First-principles data

## Fe₂Co₂AlB₄ (Immm, orthorhombic)
r²SCAN results
magnetization M: 0.00 μB per atom

## CaSnN2 (R-3m)
r2SCAN+rVV10 results
theoretical energy gap: 2.21 eV
observed: band gap = 2.3 eV (UV-vis diffuse reflectance)